| Formula | Space group | Case | Theory | Static relative permittivity | experiment |
|---|---|---|---|---|---|
| LiBSe2 | I-42d | P = 4.5 GPa | BLYP | 7.8 | - |
| 15R-ZnS | R3m | +1.6% (0001) biaxial strain, out-of-plane dimension fixed | r2SCAN | 8.8 | unstrained ZnS (F-43m): static permittivity = 8.9 (300 K, oscillator fit to infrared reflectivity) |
| LiNbO3-type TiZnO3 | R3c | uniaxially strained by -3% along [0001] | r2SCAN | 37.3 | unstrained TiZnO3 (ilmenite, R-3): static permittivity = 21 (ceramic, microwave, about 10 GHz) |
| Ca3GeO5 | P-43m | - | PBEsol | 12.4 | - |
| BiYO4 | I41/amd | - | r2SCAN | 16.2 | - |
| TaAgF6 | R-3m | - | r2SCAN | 14.9 | - |
| ZrCa6Se8 | Fm-3m | P = 1 GPa | PBEsol | 13.5 | - |
| Mg4Se3Te | Cm | under uniaxial strain of +1% in the [010] direction, other dimensions fixed | r2SCAN | 7.1 | - |